Computed values

optB88-vdW run on germanium nitride (space group I-43d), O_{N} defect, 1 in 16 (remark: doubtful: it includes the strain energy of another functional's geometry) finished: ΔE_sub = -0.84 eV
EAM (force field) run on Ta2MoCo (space group Fm-3m), (110)-oriented surface, 8.8 Å film finished: surface energy γ = 2.04 J/m²
LAK run on SnGe2SeTe2 (space group P3m1), (11-20)-oriented surface, 8.4 Å film finished: electron affinity = 3.94 eV
DFT-LDA run on In2Al2P3As (space group Amm2), neutral In-on-Al antisite (next to 4 P), 32-atom cell, from the pure elements (remark: doubtful: it includes the strain energy of another functional's geometry) finished: formation enthalpy = 0.50 eV
DFT (PBE) run on IrSnO4 (space group Cmmm), (100)-oriented surface, 6.6 Å film finished: DOS near EF (about ±0.2 eV) = 0.472 states/eV per atom, spin polarization ratio near the Fermi energy = -8.30 %, largest on-site spin moment = 0.310 μB
DFT-LDA run on ordered Sn0.125Si0.375Ge0.5 (space group P-43m), Sn_{Ge}⁰ defect, 32-atom cell finished: avg. 1NN radial relaxation around the defect (+ outward, − inward) = 0.127 Å, maximum host-atom displacement = 0.131 Å
optB86b-vdW run on ordered Zr0.5Ti0.5 (space group P-3m1), (10-10)-oriented surface, 5.3 Å film finished: DOS near EF (about ±0.2 eV) = 1.635 states/eV per atom
rev-vdW-DF2 run on chromium thiophosphate (space group C2/m) finished: V/N = 19.9 Å^3/atom [experiment: CrPS4 (C2): volume = 20.16 Å³/atom (diffraction)]
DFT-LDA run on HfTaC2 (space group R-3m), Ti_{Hf} defect, 1 in 7 finished: unit cell dimension a = 3.156 Å, lattice parameter c = 15.53 Å, mean dopant-site bond length (CN = 6) = 2.225 Å, lattice volume change on a per-atom basis = -1.212 %
revTPSS run on ordered AlAs0.5Sb0.5 (space group R3m), (11-20)-oriented surface, 14.6 Å film finished: calculated minimum direct band gap = 0.987 eV
DFT (PBE) run on PtSeTe (space group P3m1), (11-20) surface, 3.9 Å film (remark: doubtful: it includes the strain energy of another functional's geometry) finished: surface energy γ = 0.57 J/m²
PET-OMat-S (machine-learned potential) run on TiNb2Al9 (space group C2/m), (100)-oriented surface, 20.4 Å film finished: surface energy γ = 1.56 J/m²
r2SCAN meta-GGA run on beta-tin telluride, (001)-oriented surface, 18.9 Å film finished: calculated Eg = 0.42 eV [experiment: bulk SnTe (NaCl type, Fm-3m): band gap = 0.3 eV]
PET-OMAD-S (machine-learned potential) run on Sb3In2 (space group P-3m1) (remark: doubtful: it relaxed to a cell whose proportions differ from the given one's by over 8%) finished: formation energy from the elements = 0.06 eV/atom
DFT (PBEsol) run on wurtzite magnesium telluride, I_{Te} defect, 1 in 18 (remark: doubtful) finished: ΔE_sub = 1.26 eV
PET-OMat-S (machine-learned potential) run on ordered MgS0.25Se0.75 (space group P-6m2), (11-20)-oriented surface, 6.7 Å film finished: surface energy γ = 0.41 J/m²
DFT (PBEsol) run on ordered Hf0.25Zr0.25Ti0.5N (space group I-4m2), Mo_{Ti} defect (site 1 of 2), 1 in 8 finished: unit cell dimension a = 4.395 Å, lattice parameter c = 8.753 Å, mean dopant-site bond length (CN = 6) = 2.229 Å, lattice volume change on a per-atom basis = 0.136 %
PET-OMAD-S (machine-learned potential) run on rock-salt magnesium selenide (space group Fm-3m) finished: V/N = 20.2 Å^3/atom
DFT (PBEsol) run on ordered In0.5Ga0.5P0.5Sb0.5 (space group P3m1), (11-20)-oriented surface, 6.3 Å film finished: mean nearest-neighbour distance = 2.488 Å, film thickness t from the outermost nuclear positions = 5.117 Å, shortest interatomic distance d_min = 2.344 Å
DFT (PBE) run on carbon, atomically thin sheet finished: E_vac − EF = 4.25 eV
DFT (PBE) run on Nb4TeS3Se4, sheet (remark: doubtful: it includes the strain energy of another functional's geometry) finished: ΔE_mix vs. isostructural 2D NbSSe and 2D NbTeSe = -7.214 meV atom⁻¹
DFT-LDA run on MoSeS (space group C2/m) finished: calculated minimum direct band gap = 1.377 eV
DFT-LDA run on CaHfO2F2 (space group R3m), (11-20)-oriented surface, 3.7 Å film finished: valence band maximum below the vacuum level = 6.52 eV
MACE-MPA-0 (machine-learned potential) run on CuAgO (space group Cmme) finished: bulk modulus B = 70 GPa
AM05 run on Ta3NbSi4C8 (space group P3m1) finished: DOS near EF (about ±0.4 eV) = 0.240 states/eV per atom
r2SCAN meta-GGA run on PtPdTe4 (space group P-3m1) finished: DOS near EF (about ±0.4 eV) = 0.408 states/eV per atom
HSE06 hybrid DFT run on ordered As2Se1.5S1.5, atomically thin sheet (remark: doubtful: it includes the strain energy of another functional's geometry) finished: ΔE_mix vs. isostructural 2D As2S3 and 2D As2Se3 = 2.367 meV atom⁻¹
r2SCAN meta-GGA run on ordered Cd0.75Mg0.25S0.5Se0.5 (space group Cmm2), Va_{Cd}⁰ defect (site 2 of 2), 32-atom cell finished: calculated max. energy gap near EF = 1.613 eV, calculated gap between the highest occupied and lowest unoccupied levels = 0.000 eV
DFT (PBE) run on ordered W0.25Mo0.75N (space group P-6m2), (11-20)-oriented surface, 7.1 Å film finished: DOS near EF (about ±0.2 eV) = 0.582 states/eV per atom
DFT (PBEsol) run on CoNiSi2 (space group Pmc21), (010)-oriented surface, 11.6 Å film (remark: doubtful: it includes the strain energy of another functional's geometry) finished: surface energy γ = 3.30 J/m²
revPBE run on WSiC2 (space group R3m), neutral C vacancy (3-fold site), 28-atom cell, from the pure elements (remark: doubtful: it includes the strain energy of another functional's geometry) finished: formation enthalpy = 1.21 eV
DFT (PBE) run on YIr2Si2 (space group I4/mmm), (100) surface, 8.0 Å film (remark: doubtful) finished: DOS near EF (about ±0.2 eV) = 0.574 states/eV per atom